crystal	symmetry	system	method	volume [Å³ per atom]	experiment
LiMn2S4	Fd-3m	-	PBE	17.2	-
HoMnB₄	Pbam	-	PBE	9.5	-
TiFe	Pm3̄m	-	PBEsol	12.4	volume = 13.18 Å³/atom (diffraction)
Ti₄TaNb₂Al₉	Pmmm	under biaxial strain of +3% in the (010) plane	PET-OMat-S (machine-learned potential)	17.0	-
Ca3NAs	Pm-3m	-	LDA	20.4	Ca3NAs (Pnma): volume = 21.59 Å³/atom (diffraction)
L12 AuCu₃	Pm3̄m	8 GPa	MACE-MPA-0 (machine-learned potential)	12.9	AuCu3 (Pm-3m) at ambient pressure: volume = 13.08 Å³/atom (diffraction)
PdZnAl₆	Pmmm	uniaxial [100] strain of -3%	PBE	15.7	-
K₂B₄MnO₉	C2	-	PBE+U	13.5	-
Zn5Se2Te3	I-4m2	+1.5% uniaxial strain along [001]	PBE	27.2	-
WC-type niobium nitride	P6̄m2	under biaxial strain of -1.2% in the (101̄0) plane	PBE	10.7	unstrained NbN (P-6m2): volume = 10.44 Å³/atom (diffraction)
Pb₂SSe	P3m1	-	PBE	35.1	-
B2 RuGa	Pm3̄m	-	r2SCAN	13.5	volume = 13.64 Å³/atom (diffraction)
Cd₄Hg₂SSe₅	P3m1	uniaxial [0001] strain of +0.5%	r2SCAN	28.6	-
Y₂NP	R3̄m	uniaxial [11̄00] strain of -0.8%	PBEsol	17.8	-
Sn4SeTe3	P4/mmm	-4.5% biaxial strain in the (001) plane	PBE	29.3	-
Ge₃Si	C2/m	-	MACE-MPA-0 (machine-learned potential)	22.5	-
Ti	P6/mmm	-	r2SCAN	17.0	Ti (P63/mmc): volume = 17.64 Å³/atom (diffraction)
Hf₂CrN₃	I4/mmm	-	PBE	11.0	-
LaScB2O6	R-3	-0.75% uniaxial strain along [11-20]	PBEsol	11.7	-
rock-salt indium nitride	Fm3̄m	-	PBEsol	12.5	InN (P63mc): volume = 15.39 Å³/atom (diffraction)
wurtzite boron nitride	-	under biaxial strain of +0.75% in the (0001) plane	non-SCC DFTB (tight binding)	6.5	unstrained BN (F-43m): volume = 5.91 Å³/atom (diffraction)
HfSiO4	Pmmm	at 5 GPa	MACE-MPA-0 (machine-learned potential)	10.3	HfSiO4 (I41/amd) at ambient pressure: volume = 10.73 Å³/atom (diffraction)
orthorhombic lanthanum indate	Pnma	uniaxial [010] strain of +0.75%	PBE	14.5	unstrained LaInO3 (Pnma): volume = 13.97 Å³/atom (295 K, diffraction)
quartz-type aluminum arsenate	-	-	PBEsol	13.9	volume = 13.66 Å³/atom (diffraction)